compound, space group, case, measured, theory, volume [Å3/atom]
CsAgO (cesium silver oxide), "I4/mmm, No. 139", -, volume = 26.96 Å³/atom (diffraction), PBE+D4, 28
Li2ScTa, Pmm2, +0.75% uniaxial strain along [100], -, vdW-DF2, 20
BaY2Mn2O7, I4/mmm, -, -, PBE+U, 13
Ba2ZrPbO6 (barium zirconium lead oxide), "I4/m, No. 87", +1.6% biaxial strain in the (001) plane, -, MACE-MPA-0 (machine-learned potential), 16